DFT results

When LiAgBi2I8 in C2/m, no. 12 is calculated with DFT-PBE, the V/N is 41.7 Å³ per atom.
When Na3Cl2I in P-3m1, no. 164 is calculated with hybrid DFT (HSE06), the computed widest band gap in the vicinity of the Fermi level is 4.020 eV and the computed occupied-unoccupied gap is 4.020 eV.
We ran DFT (LDA) on an antimony-for-selenium substitution (site 3 of 3) in ordered SnSe1.75S0.25 in P3m1, no. 156 (substitution level 1/21) and found that its total magnetic moment per cell is 1 μB and its maximum site-projected spin moment is 0.287 μB.
We ran PBE+D3(BJ) on a two-dimensional structure of Bi4InSbTe9 in Cm, no. 8 (2L) and found that its cleaving energy is 0.45 J m-2.
When a substitutional selenium dopant in S in P3121, no. 152 (substitution level 1/27) is calculated with PET-OMat-S (machine-learned potential), the substitutional energy is 0.07 eV.
We ran DFT (LDA) on a two-dimensional structure of ordered In0.25Ga0.75Se in Cm, no. 8 (2L) (remark: doubtful) and found that its IP is 5.81 eV.
We ran LDA (VWN) on a two-dimensional structure of WS2 in P63/mmc, no. 194 (3L) and found that its hole conductivity effective mass (directional harmonic mean) is 0.689 mₑ.
Experimentally, bulk MnAlGe (P4/nmm) has a band gap of 0 eV (metallic, no gap). When the Cu2Sb-type MnAlGe(100) surface (9.7 Å thick film) is calculated with vdW-DF2, the computed band-gap energy is 0.00 eV.